DFT results

AgGaTe2 (silver gallium telluride) (I-42d, #122)
functional: PBEsol
formation energy: -0.23 eV/atom
lab value: formation enthalpy -119.6 kJ/mol (298 K, EMF)

Au2Br3Cl (Pm, #6), at 8 GPa
functional: HSE06+D3(BJ)
cell volume per atom: 20.6 Å3/atom

GaSi5 (P-6m2, #187)
functional: SevenNet-l3i5 (machine-learned potential)
formation energy: 0.45 eV/atom

WC-type hafnium monosulfide, +1.2% biaxial strain in the (11-20) plane
functional: r2SCAN
a-axis lattice constant: 3.416 angstrom
lattice constant c: 3.476 angstrom
theoretical density: 10.06 g/cm³
average distance from each atom to its closest neighbor: 2.617 angstrom
minimum first-shell distance around Hf: 2.617 angstrom
maximum distance from Hf to its first-shell neighbors: 2.630 angstrom
lab value: unstrained HfS (hexagonal, P-6m2): a = 3.375, c = 3.435 Å

Cu3Rh4Ge2 (P-3m1, #164)
functional: r2SCAN
density of states N(E) averaged over approximately EF ± 0.2 eV: 0.677 states/eV per atom

Li3LuAs2 (P-3m1)
functional: PET-MAD-S 1.6 (machine-learned potential)
Voigt–Reuss–Hill shear modulus: 46.49 GPa
Hill Young's modulus EH: 110.2 GPa
elastic tensor component C11: 128.5 GPa
elastic tensor component C12: 32.70 GPa
elastic tensor component C13: 21.43 GPa
elastic tensor component C33: 118.5 GPa

cadmium thiogallate (CdGa2S4)
functional: BEEF-vdW
cell volume per atom: 23.8 Å3/atom
lab value: volume 22.37 Å³/atom (diffraction)

SrHgSn (P6_3mc, #186)
functional: r2SCAN
remark: without LO-TO splitting
maximum zone-center phonon frequency (no LO-TO splitting): 137 cm⁻¹

MgCd4TeS4 (Imm2, #44)
functional: PBEsol
CBM effective mass: 0.13 m_0

Ca2PtGaO6 (R-3, #148), at 12 GPa
functional: HSE06
cell volume per atom: 10.6 Å3/atom

Na2CN2 (C2/m)
functional: r2SCAN
remark: without LO-TO splitting
maximum zone-center phonon frequency (no LO-TO splitting): 2053 cm⁻¹

Mg3Cd2ZnTe6 (P3m1, #156)
functional: r2SCAN+D3(BJ)-ATM
harmonic average of the effective mass of holes over crystal directions: 0.397 m_0